We ran r²SCAN on dolomite-type MgSn(BO$_{3}$)$_{2}$ and found that its average potential for lithium uptake down to 1.5 V is 2.01 V, its lithium storage capacity with a lower cutoff voltage of 1.5 V is 411 mAh/g, its volume expansion on discharge to 1.5 V vs. Li metal is 59 % and its capacity fraction attributable to Sn if fully reduced is 100 %.

When barium copper sulfur fluoride (BaCuSF) (P4/nmm, tetragonal) is calculated with HSE, the computed E$_{g}$ (direct) is 2.76 eV and the computed E$_{g}$ (with SOC) is 2.76 eV. As measured, it has a band gap of 3.2 eV (P4/nmm, 298 K, bulk, undoped) and a band gap of 3.2 eV (298 K, bulk sample, undoped).

When CuAsTe (Pbcn, orthorhombic) is calculated with r²SCAN, the volume is 24.8 Å^3/atom.

We ran HSE on monoclinic germanium arsenide and found that its computed E$_{g}$ (direct) is 0.74 eV and its computed E$_{g}$ (with SOC) is 0.73 eV. When GeAs (C2/m) is measured, the band gap is 0.8 eV (monoclinic layered, single crystal, 77 K, scanning tunnelling spectroscopy).

We ran r²SCAN on Hf$_{5}$CuSn$_{3}$(11-20) (P6$_{3}$/mcm, hexagonal) and found that its work function Φ is 4.28 eV.

When HfCuGeAs(1 0 2) (P4/nmm, tetragonal) is calculated with r²SCAN, the surface energy per unit area is 1.23 J m⁻².

We ran r²SCAN on PuRhB$_{4}$ (Pbam, orthorhombic) and found that its formation energy per atom is -0.58 eV/atom.

We ran r²SCAN on Sr$_{5}$Ag$_{2}$O$_{8}$ (I4/mmm, tetragonal) and found that its shear modulus of elasticity is 40 GPa and its Young's modulus is 106 GPa.

When ε-Ag3Sn (Pmmn) is calculated with r²SCAN, the volume is 18.8 Å^3/atom. In the lab, it shows a volume of 18.49 Å³/atom (diffraction).

When trimanganese silicide (Mn$_{3}$Si) (I4/mmm, tetragonal) is calculated with PBEsol+DMFT at 600 K with a fixed double counting, paramagnetic, the DMFT-calculated electronic gap of the paramagnet is 0.0 eV, the largest DMFT instantaneous on-site magnetic moment (z component) is 2.73 μB and the maximum persistent local magnetic moment along one axis in the paramagnetic state (DMFT) is 2.15 μB. Experiment gives Mn3Si (Fm-3m) a band gap of 0 eV (a metal, no gap).

When chalcopyrite zinc silicon phosphide(1 0 2) is calculated with r2SCAN+rVV10, the surface energy per unit area is 1.16 J m⁻².

We ran HSE on NaSrAs (P-62m, hexagonal) and found that its formation energy per atom is -0.97 eV/atom.

When B-tantala(1 1 1) is calculated with r²SCAN, the ionization potential (IP) is 7.62 eV.

We ran r²SCAN on orthorhombic perovskite thulium nickelate (remark: 4f moments left out) and found that its maximum local moment m$_{max}$ is 1.32 μB, its magnetization is 0.23 T and its E(lowest non-FM order) − E(FM) is 12 meV per magnetic atom.

When AlN (F-43m) is calculated with r2SCAN+rVV10, the r2SCAN full-QHA average linear CTE at 300 K is 3.1 ppm/°C and the fraction of the positive contribution to thermal expansion canceled by modes with negative Grüneisen parameters at 300 K (r2SCAN) is 2 %. As measured, AlN (P63mc) has a linear thermal expansion coefficient of 4.6 10⁻⁶/K (ceramic, 98% AlN).

When Zr$_{5}$Ga$_{2}$C$_{3}$ (R-3m, rhombohedral) is calculated with r²SCAN, the bulk modulus K is 147 GPa.

We ran r²SCAN on V$_{5}$Pt(2 0 -1) (C2/m, monoclinic) and found that its surface energy per unit area is 2.85 J m⁻².

When Ba$_{2}$CoGe$_{2}$O$_{7}$ (P-42$_{1}$m, tetragonal) is calculated with r2SCAN+U, the computed E$_{g}$ (direct) is 2.92 eV.

When Cu2Mn3O8 (C2/m) is calculated with HSE, the magnetic moment is 0.54 Bohr magnetons per atom.

We ran r²SCAN on YMg$_{4}$Pd$_{15}$ (P4/mmm, tetragonal) and found that its mass density is 9.48 g/cm³, its E$_{compound}$ − E$_{competing}$ phases is 14 meV per atom, its cohesive energy is 4.16 eV/atom and its N(E$_{F}$) is 0.86 per eV per atom.

We ran r2SCAN+rVV10 on KNaCl$_{2}$ (R-3m, rhombohedral) and found that its volume is 25.6 Å^3/atom.

When GdGaSn$_{2}$(1 1 2) (P4/mmm, tetragonal) is calculated with r²SCAN, the work function Φ is 3.79 eV.

We ran r²SCAN on MnFe$_{4}$(1 1 5) (Fmmm, orthorhombic) and found that its surface energy per unit area is 2.21 J m⁻².

We ran PBEsol+DMFT at 600 K with a fixed double counting on Co$_{8}$GeSi$_{2}$ (Immm, orthorhombic) and found that its smaller of the magnetic-ion shares of the valence and conduction band edge states in DMFT, taken as 0 when no gap exists or a wide band sets it is 0.00 %.

We ran r²SCAN on ErPdGa (Pnma, orthorhombic) and found that its bulk modulus K is 109 GPa.

We ran r²SCAN on Rh8Pd (I4/mmm) and found that its mass density is 12.38 g/cm³, its E$_{compound}$ − E$_{competing}$ phases is 35 meV per atom, its cohesive energy is 5.26 eV/atom and its N(E$_{F}$) is 1.40 per eV per atom.

We ran GGA-PBEsol on MnCoAl$_{5}$ (P4/mmm, tetragonal) and found that its mass density is 4.11 g/cm³, its E$_{compound}$ − E$_{competing}$ phases is 125 meV per atom and its N(E$_{F}$) is 0.44 per eV per atom.

When the (0001) surface of Zr2Al3C4 (P63/mmc) is calculated with r²SCAN, the surface energy per unit area is 1.71 J m⁻².

We ran r²SCAN on ReNi (P4/mmm, tetragonal) and found that its magnetic moment is 0.00 Bohr magnetons per atom.

When ScBC (Cmcm, orthorhombic) (compare: mixture) is calculated with RPBE, the volume V from the Hammer–Hansen–Nørskov functional (RPBE) is 11.04 Å^3/atom and the ΔE$_{f}$ (RPBE) is -0.478 eV/atom.

When NbBO$_{4}$(1 0 1) (I4$_{1}$/amd, tetragonal) is calculated with r²SCAN, the ionization potential (IP) is 7.44 eV.

When sodium tetrachloroberyllate (Na$_{2}$BeCl$_{4}$) (Pnma, orthorhombic) is calculated with r²SCAN, the bulk modulus K is 21 GPa.